Calculated properties

## Zr2SiN4 (No. 6)
PET-OMAD-S (machine-learned potential) results
lowest optical phonon at the zone centre (negative if imaginary): -113.6 cm⁻¹

## LaYO3 (P3m1)
GGA-PBE results
lowest optical phonon at the zone centre (negative if imaginary): 112.7 cm⁻¹
mean electronic relative permittivity: 4.610
long-wavelength refractive index (mean over directions): 2.147

## WSSe (No. 164), uniaxial [1-100] strain of -1.2%
PET-MAD-S 1.6+D3(BJ) (machine-learned potential) results
lowest optical phonon at the zone centre (negative if imaginary): 17.50 cm⁻¹

## Ba3HfZr2O9 (No. 65)
MACE-MPA-0 (machine-learned potential) results
lowest optical phonon at the zone centre (negative if imaginary): 74.68 cm⁻¹

## Ag3Cu3In2 (No. 6)
PET-OMAD-S (machine-learned potential) results
lowest optical phonon at the zone centre (negative if imaginary): 58.43 cm⁻¹

## La2NiZnSe6 (No. 148)
PET-OMAD-S (machine-learned potential) results
lowest optical phonon at the zone centre (negative if imaginary): 52.37 cm⁻¹

## wurtzite AlSb (P63mc)
GGA-PBEsol results
lowest optical phonon at the zone centre (negative if imaginary): 44.15 cm⁻¹

## FeNi3AgAl3 (No. 99)
PET-OMat-S (machine-learned potential) results
lowest optical phonon at the zone centre (negative if imaginary): 95.17 cm⁻¹

## HgCdSTe (No. 115)
PBE+D3(BJ) results
lowest optical phonon at the zone centre (negative if imaginary): 11.18 cm⁻¹

## Li2TaNbO6 (No. 25)
SevenNet-l3i5 (machine-learned potential) results
lowest optical phonon at the zone centre (negative if imaginary): 78.05 cm⁻¹

## ZrSi2C3 (No. 119)
PET-OMat-S (machine-learned potential) results
lowest optical phonon at the zone centre (negative if imaginary): 173.7 cm⁻¹

## platinum monobismuthide (No. 194), at the lattice parameters of PtSn
PET-OMAD-S (machine-learned potential) results
lowest optical phonon at the zone centre (negative if imaginary): 94.72 cm⁻¹

## HfSnO4 (Cmmm), -2.4% uniaxial strain along [100]
PET-OMAD-S (machine-learned potential) results
lowest optical phonon at the zone centre (negative if imaginary): 67.31 cm⁻¹

## Hf3ZrN4 (No. 12)
MACE-MPA-0 (machine-learned potential) results
lowest optical phonon at the zone centre (negative if imaginary): 88.65 cm⁻¹

## Fe3Co2Mn7 (No. 115)
MACE-MPA-0 (machine-learned potential) results
lowest optical phonon at the zone centre (negative if imaginary): 76.98 cm⁻¹

## 2H-molybdenum ditelluride (No. 194), [1-100] axis strained by +3.6%, remaining dimensions unchanged
r²SCAN+rVV10 results
lowest optical phonon at the zone centre (negative if imaginary): 21.26 cm⁻¹

## trititanium aluminide (No. 194)
MACE-MPA-0 (machine-learned potential) results
lowest optical phonon at the zone centre (negative if imaginary): 125.3 cm⁻¹

## MnFeTi2O6 (No. 146)
MACE-MPA-0 (machine-learned potential) results
remark: not the ground state
lowest optical phonon at the zone centre (negative if imaginary): 121.5 cm⁻¹

## ScInAl2N4 (I-4)
PET-OMAD-S (machine-learned potential) results
lowest optical phonon at the zone centre (negative if imaginary): 170.7 cm⁻¹

## Zn5HgSe2Te4 (No. 156)
PET-MAD-S 1.6 (machine-learned potential) results
lowest optical phonon at the zone centre (negative if imaginary): 21.78 cm⁻¹

## Pb2ZrTiO6 (Fm-3m)
GGA-PBEsol results
lowest optical phonon at the zone centre (negative if imaginary): -140.9 cm⁻¹
mean electronic relative permittivity: 7.643
long-wavelength refractive index (mean over directions): 2.765
birefringence (extraordinary less ordinary index): 0.000
measured: PbZr0.5Ti0.5O3 (alloy, P4mm): refractive index 2.54 (film, ellipsometry at 633 nm); PbZr0.5Ti0.5O3 (perovskite, P4mm): electronic permittivity 5.64 (film, spectroscopic ellipsometry)

## LaVTaO6 (No. 149)
PET-OMat-S (machine-learned potential) results
lowest optical phonon at the zone centre (negative if imaginary): -184.2 cm⁻¹

## Ge5Si9 (No. 160)
Tersoff (force field) results
lowest optical phonon at the zone centre (negative if imaginary): 49.74 cm⁻¹

## Nb5Mo3 (R32)
PET-OMat-S (machine-learned potential) results
lowest optical phonon at the zone centre (negative if imaginary): 97.39 cm⁻¹

## cubic BaCl2 (Fm-3m), +0.75% uniaxial strain along [001]
GGA-PBE results
lowest optical phonon at the zone centre (negative if imaginary): 113.8 cm⁻¹
mean electronic relative permittivity: 2.885
long-wavelength refractive index (mean over directions): 1.699
birefringence (extraordinary less ordinary index): 0.003
measured: unstrained BaCl2 (monoclinic): refractive index 1.736 (at 589 nm)

## 2H-cuprous aluminate (No. 194)
PET-OMat-S (machine-learned potential) results
lowest optical phonon at the zone centre (negative if imaginary): 70.70 cm⁻¹

## RuBN2 (P-6m2)
rVV10 results
lowest optical phonon at the zone centre (negative if imaginary): -277.0 cm⁻¹

## Rb3TaNb2O9 (No. 8)
SevenNet-0 (machine-learned potential) results
lowest optical phonon at the zone centre (negative if imaginary): 54.91 cm⁻¹

## SiGe5N8 (No. 6), uniaxial [001] strain of +1.5%
GGA-PBEsol results
lowest optical phonon at the zone centre (negative if imaginary): 110.3 cm⁻¹

## Bi4Te2Se (R-3m), +1.6% uniaxial strain along [1-100], other dimensions held
PBE+D3(BJ) results
lowest optical phonon at the zone centre (negative if imaginary): 27.45 cm⁻¹

## VTaGe4 (No. 26)
PET-OMat-S (machine-learned potential) results
lowest optical phonon at the zone centre (negative if imaginary): 77.70 cm⁻¹

## cuprite (copper(I) oxide)
revPBE results
lowest optical phonon at the zone centre (negative if imaginary): 87.60 cm⁻¹